DFT results

With r2SCAN meta-GGA, we obtain for a (102) slab of ordered Mg0.5Zn0.5S in I-42d an E_vac − E_VBM of 6.53 eV.

Experiment gives the (110) surface of GaSb (F-43m) an ionisation energy of 4.91 eV ((110) face). Calculations on a (110) slab of zinc-blende gallium antimonide with r2SCAN meta-GGA yield an E_vac − E_VBM of 4.68 eV.

With r2SCAN+rVV10, we obtain for a (001) slab of RbLaSe4 in P4/nbm an E_vac − E_VBM of 1.66 eV.

With r2SCAN+rVV10, we obtain for a (111) slab of BiInO4 in P2/c an E_vac − E_VBM of 6.16 eV.

With r2SCAN+rVV10, we obtain for a (100) slab of LiGeTe2 in P-1 an E_vac − E_VBM of 4.65 eV.

When Zn2SnO4 (Fd-3m) is measured, the ionisation energy is 7.94 eV. Calculations on a (100) slab of zinc orthostannate (Zn2SnO4) in P4322 with r2SCAN meta-GGA yield an E_vac − E_VBM of 6.36 eV.

Calculations on a (0001) slab of PbMgF6 in R-3 with r2SCAN meta-GGA yield an E_vac − E_VBM of 10.20 eV.

Calculations on a (0001) slab of CsPt2Te3 in R-3m with r2SCAN+rVV10 yield an E_vac − E_VBM of 3.40 eV.

Calculations on a (001) slab of CuGa3As2Se2 in P-4m2 with r2SCAN meta-GGA yield an E_vac − E_VBM of 5.79 eV.

Calculations on a (010) slab of Mg2Cd2Te3Se in Cm with r2SCAN+rVV10 yield an E_vac − E_VBM of 5.84 eV.

With r2SCAN meta-GGA, we obtain for the (210) surface of MgCd4O5 in I-4 an E_vac − E_VBM of 5.86 eV.

Calculations on a (110) slab of Ag2BeSnS4 in I-42m with r2SCAN+rVV10 yield an E_vac − E_VBM of 5.97 eV.

With r2SCAN+rVV10, we obtain for a (001) slab of Ba3Ti2O7 in I4/mmm an E_vac − E_VBM of 3.43 eV.

Calculations on a (010) slab of Sc2Se2S in C2/m with r2SCAN meta-GGA yield an E_vac − E_VBM of 5.59 eV.

Calculations on a (010) slab of lithium zinc silicate (Li2ZnSiO4) in Pmn21 with r2SCAN meta-GGA yield an E_vac − E_VBM of 6.16 eV.

With r2SCAN+rVV10, we obtain for a (102) slab of BaMn2O4 in P21/c an E_vac − E_VBM of 4.18 eV.

With r2SCAN meta-GGA, we obtain for the (001) surface of Sr2F5 in C2/m an E_vac − E_VBM of 8.68 eV.

With r2SCAN+rVV10, we obtain for the (100) surface of BaEr2Te4 in Pnma (remark: 4f levels left out) an E_vac − E_VBM of 4.47 eV.

Calculations on a (101) slab of BiCuW2O8 in P-1 with r2SCAN meta-GGA yield an E_vac − E_VBM of 5.38 eV.

Calculations on a (310) slab of AgZnGaS3 in C2221 with r2SCAN meta-GGA yield an E_vac − E_VBM of 6.13 eV.

With r2SCAN+rVV10, we obtain for a (001) slab of C2N2Se in Cmce an E_vac − E_VBM of 6.95 eV.

With r2SCAN meta-GGA, we obtain for a (100) slab of ZrSnO4 in Cmmm an E_vac − E_VBM of 7.67 eV.

With r2SCAN meta-GGA, we obtain for a (001) slab of Cu3Cd2O5 in Cmmm an E_vac − E_VBM of 4.29 eV.

With r2SCAN meta-GGA, we obtain for the (100) surface of TbCuW2O8 in P-1 (remark: 4f levels left out) an E_vac − E_VBM of 5.31 eV.